DFT results

According to r2SCAN, Cd4GeTeS5 [Cc, No. 9] (temperature: 300) has a κL along c at 300 K (r2SCAN-BTE) of 1.76 W m-1 K-1. In the lab, NaNiO2 (C2/m) shows an ordered moment of 1 μB (monoclinic Jahn-Teller distorted layered structure, powder, for Ni, neutron diffraction). At the r2SCAN level, O'3-sodium nickel dioxide (remark: the magnetic order is undecided) shows a largest atom-resolved magnetic moment of 0.83 μ_B, a saturation magnetic polarisation Js of 0.30 T and a ferromagnetic stabilization energy relative to the lowest competing magnetic order of 0.0 meV per magnetic atom. According to r2SCAN, SrZn2F6 [P-31m, No. 162] has a density of 4.34 g/cm3, an energy above the lowest-energy combination of other phases of 13 meV atom⁻¹ and a cohesive energy (E_coh) of 4.24 eV per atom. At the r2SCAN+U level, PbCu2O2 [C2/c, No. 15] shows a rigidity modulus of 20 GPa and a Young's modulus of elasticity of 53 GPa. According to r2SCAN, zirconium monoarsenide [Fm-3m, No. 225] has a bulk modulus B of 126 GPa. According to r2SCAN+rVV10 with independent particles and G0W0's gap, at 1310 nm, Pt5Hf4SnS20 [C2/m, No. 12] (gap: G0W0, wavelength: 1310, thickness: 500) has a refractive index at 1310 nm (for photon energies below the direct gap) of 3.06 and a refractive-index anisotropy Δn at 1310 nm (when below the direct energy gap) of 0.531. At the r2SCAN level, Ba2TaO4 [I4/mmm, No. 139] shows a frequency of the lowest Γ-point optical mode of 93 cm-1 and a maximum zone-center phonon frequency without the nonanalytic correction of 543 cm-1. According to r2SCAN+rVV10, SnSb5Te4 [I4/mmm, No. 139] has a total magnetic moment per atom of 0.00 Bohr magnetons per atom. According to r2SCAN+U, Cu3AuO2 [R-3m, No. 166] has an average volume per atom of 14.1 Å^3/atom. According to HSE06, on the structure from r2SCAN+U, of the electrons alone, at long wavelengths, nickel(II) niobate [P2_1/c, No. 14] has an index of refraction of 2.255 and a birefringence δ of 0.179. At the r2SCAN level, LaSn3NbW3O16 [P1, No. 1] shows an E_f of -2.33 eV per atom. According to r2SCAN, Li2PdAu [P4/mmm, No. 123] has an average volume per atom of 14.1 Å^3/atom. At the r2SCAN level, K3AgMo4O12 [Im-3m] shows a density of 5.56 g/cm3, an energy above the lowest-energy combination of other phases of 55 meV atom⁻¹, a cohesive energy (E_coh) of 5.14 eV per atom and a N(EF) of 0.22 per eV per atom. At the HSE06 level, MgIn2P4 [I-42d, No. 122] shows a theoretical bandgap energy of 1.75 eV. At the HSE06 level, CsBa2Br5 [Cmcm] shows an E_f of -2.29 eV per atom. According to r2SCAN+rVV10, NbSI3 [C2, No. 5] has an average volume per atom of 35.5 Å^3/atom. According to Boltzmann equation in r2SCAN+rVV10, ZnBe2Te3 [Imm2, No. 44] (temperature: 300) has a mean phonon thermal conductivity κph at 300 K calculated using r2SCAN with van der Waals corrections of 21.5 W m-1 K-1, a minimum principal component of κph(300 K) from the BTE at the r²SCAN level of 18.97 W m-1 K-1, a κph anisotropy ratio (max/min, 300 K, r2SCAN-BTE) of 1.32, a mean fractional phonon linewidth at T = 300 K from r²SCAN Boltzmann transport calculations of 0.57 % and a fractional contribution of intermode tunnelling to κph at T = 300 K from the phonon Boltzmann equation in r2SCAN of 0.31 %. According to r2SCAN+U with independent particles and r2SCAN+U's gap, at long wavelengths, CaYCrTcO6 [P2_1, No. 4] has an independent-particle birefringence Δn in the long-wavelength limit of 0.032 and an independent-particle refractive index in the long-wavelength limit of 2.39. According to r2SCAN, the (11-20) surface of ordered Cd0.2Zn0.8S [R3m, No. 160] has a surface energy σ of 0.47 J/m^2. According to r2SCAN+rVV10, ordered Hg0.25Cd0.75S [P-43m, No. 215] has an E_f of -0.64 eV per atom. According to r2SCAN0, Rb2HfO3 [Cmcm, No. 63] has a theoretical bandgap energy of 6.21 eV. According to HSE06, Ta4W7O31 [Cm, No. 8] has a theoretical minimum direct band gap of 3.26 eV. According to r2SCAN, MgZn4O5 [P3m1] has a density of 5.14 g/cm3, an energy above the lowest-energy combination of other phases of 22 meV atom⁻¹ and a cohesive energy (E_coh) of 4.06 eV per atom. At the anisotropic Eliashberg theory in r2SCAN level, LiNbB4 [Immm, No. 71] (spin-orbit: if heavy) shows a superconducting transition temperature from anisotropic Eliashberg theory in r2SCAN, including any correction for spin-orbit coupling of 1.8 K. At the r2SCAN+U level, ferric antimonate [Cmmm, No. 65] (remark: without LO-TO splitting) shows a highest optical phonon frequency at Γ of 759 cm-1. Experiment gives Tm2O3 (Ia-3) a formation enthalpy of -1899.9 kJ/mol (298 K). According to HSE06, thulium sesquioxide [Ia-3, No. 206] has an E_f of -3.80 eV per atom. At the r2SCAN+rVV10 level, the (100) surface of Cs2KSbF6 [I4/m, No. 87] shows an ionization energy of 5.91 eV. At the r2SCAN+rVV10 level, the (110) surface of Ta2WSb [P4_2/mmc, No. 131] shows a surface energy σ of 2.13 J/m^2. As measured, CaSi2 (I41/amd) has a density of 2.58 g/cm³ (α-ThSi2 type, high-pressure high-temperature synthesised form, X-ray diffraction). According to r2SCAN, tetragonal calcium disilicide has a density of 2.61 g/cm3, a cohesive energy (E_coh) of 4.21 eV per atom and a N(EF) of 0.252 per eV per atom. According to r2SCAN, Ni2Ga [Pnma] has an average volume per atom of 11.4 Å^3/atom. According to r2SCAN+rVV10, BeTa4Se4S4 [F-43m, No. 216] has an average volume per atom of 19.1 Å^3/atom. At the Boltzmann equation in r2SCAN+rVV10, with Ni's mass set to 140 level, NiWSe2Cl2 [P3m1, No. 156] (temperature: 300, mass of: Ni, mass: 140.0) shows a r²SCAN BTE mode-averaged phonon linewidth normalized by frequency at 300 K with mass substitution on one element of 0.75 %, a relative coherence contribution to the lattice thermal conductivity at 300 K (BTE, r2SCAN, one element's mass changed) of 0.45 %, a Γ_4ph/Γ_total of heat-carrying phonons at 300 K (r2SCAN, BTE, mass of one element changed) of 4.1 % and a phonon MFP at 50% κL accumulation at 300 K from the r2SCAN BTE with the atomic mass of one element modified of 80.7 nm.